Experimentally, unstrained GaS (P63/mmc) has a volume of 21.57 Å³/atom (diffraction). Within r2SCAN+rVV10, GaS (R-3m) (uniaxial strain ε = -1.5% along [0001]) is found to have a V/N of 21.4 Å³/atom.
Within PET-OMat-S (machine-learned potential), Mo3TaW2 (P4mm) is found to have a single-crystal elastic constant C44 of 98.50 GPa, a polycrystalline Poisson's ratio ν (Hill average) of 0.310, a longitudinal wave speed cL in a polycrystal of 5.338 km s⁻¹, a polycrystalline transverse sound velocity of 2.800 km s⁻¹ and an elastic-constant Debye temperature TD of 368.0 K.
Within PBEsol, FeOSe2Y (C2/m) is found to have an electronic DOS in a window of about ±0.4 eV centered on the Fermi energy of 0.734 states/eV per atom, a spin polarisation near the Fermi level of -66.88 %, a Voigt–Reuss–Hill shear modulus of 51.32 GPa, a Hill-averaged Young's modulus of 132.7 GPa, a max. Γ phonon freq. (computed cell) of 498.3 cm⁻¹ and a largest single-site spin moment (m_max) of 1.421 μB.
Within r2SCAN, SScTe3Tl2Y (Pm) is found to have a ΔEf of -1.29 eV/atom.